Compound; Space group; System; Theory; Remark; Result; experiment
Rb2PN5; Fmmm; -; PBEsol+D3(BJ); -; calculated band-gap energy 1.94 eV; -
GeSb2S2Te2; R3m, rhombohedral; +1.2% [11-20]/[0001] shear strain; r²SCAN+rVV10; doubtful: the gap is so narrow that the bands may be crossed or inverted; calculated minimum direct band gap 0.020 eV; -
RbKPtH2; R3m, rhombohedral; -; PBEsol; -; calculated band-gap energy 2.21 eV; -
SrAlLaIn; P4mm, tetragonal; -; r2SCAN; -; "near-Fermi-level density of states (DOS, window half-width ≈ 0.2 eV) 0.567 states/eV per atom; Drude plasma energy ħω_p averaged over directions 3.895 eV; basal-plane Drude plasma energy ħω_p 3.693 eV; intraband plasma frequency ω_p (E ∥ c) 4.269 eV; directionally averaged resistivity–mean free path product 19.74 10⁻¹⁶ Ω m²; (ρλ)_ab 22.61 10⁻¹⁶ Ω m²"; -
Hf2SnTiO8; Cmm2, orthorhombic; -; MVS; doubtful; m_e* 1.42 m_e; -
Ta4Zr2C3; P31m, trigonal; -; r2SCAN; -; "density 11.77 g/cm^3; mean nearest-neighbour distance 2.207 angstrom; unit cell dimension a 5.494 angstrom; c-axis length 5.087 angstrom; mean bond length between the Zr site and its 3 nearest neighbours 2.296 angstrom"; -
MgSiF6 (magnesium fluorosilicate); Fm-3m, cubic; -; N12; -; calculated minimum direct band gap 8.390 eV; -
CuAgGa4As2Te4; C222, orthorhombic; -; PBEsol; -; "polycrystalline transverse sound velocity 2.061 km s⁻¹; Θ_D (elastic) 230.6 K"; -
Mg2Zn3Se5; I-4m2, tetragonal; -; WC; -; "harmonic average of the effective mass of holes over crystal directions 0.402 m_e; Hill shear modulus 19.10 GPa; Hill-averaged Young's modulus 52.01 GPa; second-order elastic constant C11 96.75 GPa; second-order elastic constant C12 36.84 GPa"; -
Ba2SeS2; Cmc21, orthorhombic; -; PBEsol; -; ε_s 20.2; -
2H-ScCuO2; P63/mmc; -; r2SCAN; -; "unit cell dimension a 3.216 angstrom; c-axis length 11.35 angstrom; density 4.589 g/cm^3; mean nearest-neighbour distance 1.895 angstrom"; a = 3.218, c = 11.405 Å (250 K, diffraction)
RbRhSe2; R3m, rhombohedral; -; r2SCAN; -; average volume per atom 24.2 Å^3/atom; -